r2SCAN gives Y4P3Sb (space group Cmmm) (remark: without LO-TO splitting) a highest-frequency Γ mode without LO–TO splitting of 296 cm⁻¹.

r2SCAN predicts that Ca4Pt2FeNiN2 (space group I4/mmm) (+1.6% biaxial strain in the (001) plane, other dimensions held) (remark: without LO-TO splitting) has a highest-frequency Γ mode without LO–TO splitting of 829 cm⁻¹.

PET-MAD-S 1.6 (machine-learned potential) predicts that KSrHgBi (space group F-43m) (remark: without LO-TO splitting) has a highest-frequency Γ mode without LO–TO splitting of 128 cm⁻¹.

PBEsol gives Nb2GaC (space group R3m) (remark: without LO-TO splitting) a highest-frequency Γ mode without LO–TO splitting of 653 cm⁻¹.

PBEsol predicts that BaCa2PSb (space group P4mm) (remark: without LO-TO splitting) has a highest-frequency Γ mode without LO–TO splitting of 324 cm⁻¹.

r2SCAN gives Cd3Se2Te (space group P3m1) (remark: without LO-TO splitting) a highest-frequency Γ mode without LO–TO splitting of 195 cm⁻¹.

PBEsol predicts that Sn3Pb2Si3 (space group P3m1) (on the lattice of Sn3Ge2Si3) (remark: without LO-TO splitting) has a highest-frequency Γ mode without LO–TO splitting of 390 cm⁻¹.

LDA predicts that RbCa2Cl5 (space group Immm) (remark: without LO-TO splitting) has a highest-frequency Γ mode without LO–TO splitting of 283 cm⁻¹.

PBEsol gives Ti3TaIn2 (space group P4/mmm) (at 2.5 GPa) (remark: without LO-TO splitting) a highest-frequency Γ mode without LO–TO splitting of 256 cm⁻¹.

PBEsol gives wurtzite CdS (space group P63mc) (+2.25% shear strain between [0001] and [1-100]) (remark: without LO-TO splitting) a highest-frequency Γ mode without LO–TO splitting of 296 cm⁻¹. Experiment gives CdS (F-43m) a highest zone-centre phonon of 246 cm⁻¹ (film, 4.1 nm, 100 K, in situ resonant Raman).

r2SCAN predicts that HfZrRh4 (space group F-43m) (remark: without LO-TO splitting) has a highest-frequency Γ mode without LO–TO splitting of 312 cm⁻¹.

MACE-MPA-0+D3(BJ) (machine-learned potential) gives Mg2CdZnO4 (space group P4mm) (remark: without LO-TO splitting) a highest-frequency Γ mode without LO–TO splitting of 552 cm⁻¹.

r2SCAN gives HfTiZn2 (space group P4mm) (remark: without LO-TO splitting) a highest-frequency Γ mode without LO–TO splitting of 244 cm⁻¹.

HSE06 predicts that CdZn4O5 (space group R3m) (+3% biaxial strain in the (0001) plane) (remark: without LO-TO splitting) has a highest-frequency Γ mode without LO–TO splitting of 568 cm⁻¹.

r2SCAN+rVV10 predicts that Ge2TiF8 (space group C2/m) (remark: without LO-TO splitting) has a highest-frequency Γ mode without LO–TO splitting of 600 cm⁻¹.

r2SCAN predicts that LuPt2Si2 (space group I4/mmm) (on the lattice of LuCr2Si2) (remark: without LO-TO splitting) has a highest-frequency Γ mode without LO–TO splitting of 506 cm⁻¹.